crystal, symmetry, experiment, theory, remark, result
B1 TiC, -, "shear modulus 187 GPa (single-crystal shear modulus on the glide plane), Young's modulus 470 GPa (fcc), Poisson's ratio 0.19 (face centered cubic), C11 500 GPa (NaCl structure), C12 110 GPa (single crystal)", revTPSS, -, isotropic shear modulus 190 GPa; isotropic Young's modulus 458 GPa; isotropic Poisson's ratio 0.205; elastic constant C11 552 GPa; elastic constant C12 113 GPa; elastic constant C13 113 GPa
ZrSe3, P21/m, optical gap 1.25 eV (ZrSe3 type), revPBE, -, calculated band gap 0.68 eV
monoclinic K3CdB5O10, No. 14, -, BLYP, it relaxed far from the starting structure, lattice constant a 8.000 Å; lattice constant b 19.780 Å; lattice constant c 8.668 Å; cell angle β 120.86 degrees
Cu2ZnSnSe4, I-42m, Cu2ZnSnSe4 (I-4): formation enthalpy -392 kJ/mol (calorimetry of direct synthesis from the elements), r2SCAN0, -, energy of formation -0.59 eV/atom